DFT results

Calculations on Al2GeSe (space group P-4m2) with r²SCAN+rVV10 yield a V/N of 24 A^3/atom.
Calculations on Pb2CdRuO6 (space group C2/m) with DFT-r2SCAN yield a V/N of 13 A^3/atom.
Calculations on Cs₈Cu₁₆IrV₇Se₃₂ (space group P1) with r²SCAN+rVV10 yield a V/N of 26 A^3/atom.
With DFT-r2SCAN, we obtain for Sc₈OsPt₂ (space group C2/m) a V/N of 20 A^3/atom.
With DFT-r2SCAN, we obtain for BaMg₂O₃ (space group P3̄m1) a V/N of 13 A^3/atom.
With r²SCAN+rVV10, we obtain for Zr₂AlN MAX phase a V/N of 16 A^3/atom.
Calculations on BaCaPb (space group Pnma) with r²SCAN+rVV10 yield a V/N of 38 A^3/atom.
Experimentally, Ag3SbS3 (P21/c) has a volume of 21.49 Å³/atom (diffraction). Calculations on pyrostilpnite silver orthothioantimonite with r²SCAN+rVV10 yield a V/N of 21 A^3/atom.
With DFT-r2SCAN, we obtain for Ti2VC2 (space group R-3m) a V/N of 11 A^3/atom.
With DFT-r2SCAN, we obtain for ScTaGe (space group I4/mmm) a V/N of 19 A^3/atom.
With DFT-r2SCAN, we obtain for TiPt₅Si (space group P4/mmm) a V/N of 15 A^3/atom.
With r²SCAN+rVV10, we obtain for Na₂AuSb₂ (space group C2/m) a V/N of 26 A^3/atom.
With HSEsol, we obtain for Mg₄HgCd₁₁Te₁₆ (space group I4̄2m) a V/N of 34 A^3/atom.
Calculations on lanthanum(III) formate (La(HCO₂)₃) (space group R3m) with DFT-r2SCAN yield a V/N of 11 A^3/atom.
With r²SCAN+rVV10, we obtain for CaMg₁₂ (space group I4/mmm) a V/N of 24 A^3/atom.
Calculations on Gd₃ZrO (space group Pm3̄m) with DFT-r2SCAN yield a V/N of 24 A^3/atom.
Calculations on Cu₂MgGeSe₄ (space group I4̄2m) with r²SCAN+rVV10 yield a V/N of 22 A^3/atom.
With DFT-r2SCAN, we obtain for Y₄PtO₄(PO₄)₃ (space group P1) a V/N of 12 A^3/atom.
Calculations on pyrite-type CdS₂ (space group Pa3̄) with DFT-r2SCAN yield a V/N of 21 A^3/atom.
Calculations on Ag8Ga7RhO16 (space group R-3m) with DFT-HSE06 yield a V/N of 12 A^3/atom.
With r²SCAN+rVV10, we obtain for Cd₃TeSe₂ (space group Fdd2) a V/N of 30 A^3/atom.
With DFT-r2SCAN, we obtain for TiFe2Al5 (space group I4/mmm) (no spin) a V/N of 14 A^3/atom.
With r²SCAN+rVV10, we obtain for HgSnF₆ (space group R3̄) a V/N of 15 A^3/atom.
Calculations on Ba₁₈Sr₃₅SnO₅₄ (space group P1) with DFT-r2SCAN yield a V/N of 19 A^3/atom.
Calculations on CaAl3 (space group P63/mmc) with DFT-r2SCAN yield a V/N of 20 A^3/atom.
Calculations on ZnAlAsSe (space group R3m) with HSE06+D3 yield a V/N of 22 A^3/atom.
Measurements on BaCdSbF (P4/nmm) find a volume of 25.53 Å³/atom (200 K, diffraction). Calculations on BaCdSbF (space group P4/nmm) with r²SCAN+rVV10 yield a V/N of 26 A^3/atom.
With r²SCANh, we obtain for ordered ZnSe₀.₉₃₇₅S₀.₀₆₂₅ (space group Cm) a V/N of 23 A^3/atom.
Calculations on Na₃SbTe₃ (space group P2₁3) with r²SCAN+rVV10 yield a V/N of 31 A^3/atom.
With DFT-r2SCAN, we obtain for TiMoB (space group Cmcm) a V/N of 12 A^3/atom.
With DFT-r2SCAN, we obtain for Zr6Zn23Si (space group Fm-3m) a V/N of 15 A^3/atom.
With DFT-r2SCAN, we obtain for CuBe₈Ge₄Si₃P₁₆ (space group I4̄) a V/N of 17 A^3/atom.